Simulation summary

HSE06 hybrid DFT run on Pb2Mg2SSe3 (P4mm) finished: mean atomic volume = 24.7 Å³ per atom
HSE06 hybrid DFT run on Sc₄AlC₂Pb (P6̄m2, hexagonal) finished: mean atomic volume = 18.2 Å³ per atom
r2SCAN meta-GGA run on RaSb₂O₆ (P3̄1m, trigonal), +3% biaxial strain in the (0001) plane finished: mean atomic volume = 16.9 Å³ per atom
DFT (PBEsol) run on GdAu₆Si₂ (P4/mmm, tetragonal) finished: mean atomic volume = 17.6 Å³ per atom
HSE06 hybrid DFT run on La₅Si₂O₁₂ (C2/m, monoclinic) finished: mean atomic volume = 14.3 Å³ per atom
rev-vdW-DF2 run on ScSiSe₃ (R3̄, rhombohedral), +3% biaxial strain in the (0001) plane finished: mean atomic volume = 25.3 Å³ per atom
MACE-MPA-0 (machine-learned potential) run on hafnon (HfSiO₄), +0.5% biaxial strain in the (001) plane finished: mean atomic volume = 11.1 Å³ per atom [measured: unstrained HfSiO4 (I41/amd): volume = 10.73 Å³/atom (diffraction)]
r2SCAN meta-GGA run on ordered Cs₀.₅Li₀.₅Sn₂Cl₅ (I422, tetragonal) finished: mean atomic volume = 28.6 Å³ per atom
PET-OMat-S (machine-learned potential) run on Zr₈MnNi (C2/m, monoclinic), -0.75% uniaxial strain along [010] finished: mean atomic volume = 20.4 Å³ per atom
GFN1-xTB (tight binding) run on NbS₂ (Pa3̄, cubic) (remark: doubtful: this method may have relaxed the cell to another structure than the given one) finished: mean atomic volume = 17.1 Å³ per atom
SevenNet-l3i5 (machine-learned potential) run on CsNdO2 (R-3m) finished: mean atomic volume = 20.7 Å³ per atom [measured: CsNdO2 (P63/mmc): volume = 20.03 Å³/atom (diffraction)]
WC run on Ge₇Se₆Te (C2/m, monoclinic), at 3 GPa finished: mean atomic volume = 22.0 Å³ per atom